According to rVV10, B1 NaBr (remark: without LO-TO splitting) has a highest Γ-point phonon frequency of 141 1/cm. As measured, NaBr (Fm-3m) has a highest zone-centre phonon of 135 cm⁻¹ (film, far-infrared transmission).

At the DFT (PBEsol) level, KOH (space group P2₁/c, no. 14) shows a lattice constant a of 5.493 Å, a lattice constant b of 3.938 Å, a unit-cell parameter c of 7.845 Å and a β of 111.11 degrees. Experimentally, it has a = 5.947 Å (77 K, neutron powder diffraction, on the paper's own axes).

At the LAK level, NdTe2 (space group P4/nmm) (remark: 4f levels left out) shows a theoretical energy gap of 0.00 eV. In experiments on it, the band gap is 0.48 eV.

According to rVV10, Mg10Si3O14(OH)4 (space group Pnn2) has a G_iso of 88.9 GPa, an isotropic modulus of elasticity E of 220 GPa, a Poisson coefficient ν in the isotropic approximation of 0.238, a C11 of 257 GPa, a C12 of 64.5 GPa and a C13 of 90.8 GPa. As measured, Mg10Si3O14(OH)4 (superhydrous B, Pnnm) has a shear modulus of 96.99 GPa (Hill average of single-crystal elastic constants) and a Poisson's ratio of 0.24 (Hill average of single-crystal elastic constants).

At the MS2 level, CuFeS₂ (space group I4̄2d, no. 122) (remark: without LO-TO splitting) shows a highest Γ-point phonon frequency of 365 1/cm.

According to hybrid DFT (HSE06), α-GeS has a theoretical min. direct gap of 1.73 eV. In experiments on GeS (Pnma), the smallest direct gap is 1.7 eV (single crystal, 20 K, photoreflectance).

At the PBE+D3 level, TbVO₄ (space group I4₁/amd, no. 141) shows a cell volume per atom of 13.5 Å^3/atom. Measurements on it find a volume of 13.44 Å³/atom (diffraction).

At the DFT (PBE) level, α-ThSi2-type LaSi₂ (space group I4₁/amd, no. 141) shows a theoretical energy gap of 0.00 eV. Measurements on LaSi2 (I41/amd) find a band gap of 0 eV (a metal, no gap).

According to HSE06+D3, ilmenite NaBiO3 (space group R-3) has a heat of formation of -1.18 eV/atom.

At the B3LYP level, CeB₄ (space group P4/mbm, no. 127) shows a net magnetization of 0.19 μ_B/atom.

At the RPBE level, η-AuSn₄ (space group Ccce, no. 68) shows a cell volume per atom of 27.2 Å^3/atom. In the lab, AuSn4 (Aea2) shows a volume of 24.84 Å³/atom (diffraction).

According to AM05, NaBaP₃O₉ (space group P2₁2₁2₁, no. 19) has a cell volume per atom of 14.6 Å^3/atom. Measurements on NaBaP3O9 (P212121) find a volume of 14.02 Å³/atom (diffraction).

According to optB88-vdW, chalcopyrite AgGaSe₂ has a G_iso of 14.5 GPa, an isotropic modulus of elasticity E of 39.8 GPa, a Poisson coefficient ν in the isotropic approximation of 0.374, a C11 of 68.8 GPa, a C12 of 46.6 GPa and a C13 of 45.8 GPa. As measured, it has a C11 of 80.1 GPa (inelastic neutron scattering), a C12 of 51.6 GPa (inelastic neutron scattering) and a C13 of 52.6 GPa (inelastic neutron scattering).

At the DFT-LDA level, orthorhombic BaI₂ shows a cell volume per atom of 38.5 Å^3/atom. Measurements on BaI2 (Pnma) find a volume of 42.18 Å³/atom (diffraction).

According to r²SCAN+D4, TlSe-type TlInTe₂ has a lattice constant a of 8.612 Å and a unit-cell parameter c of 7.278 Å. When it is measured, a = 8.48, c = 7.189 Å (tetragonal TlSe-type (B37), powder, X-ray diffraction).

According to HSE06+D3, Tl-2212 (Tl₂Ba₂CaCu₂O₈) has a Debye temperature TD of 368 K. In experiments on it, the Debye temperature is 250 K (calorimetric, low-temperature limit, approximate).